Calculated properties

crystal & symmetry & method & net magnetic moment μ [μB per atom] & experiment \\
\hline
MnNiAl2 & P4/mmm & GAM & 0.80 & Ni0.5Mn0.5Al (alloy, Pm-3m): saturation moment per atom = 0.385 μB (4 K, vibrating sample magnetometry) \\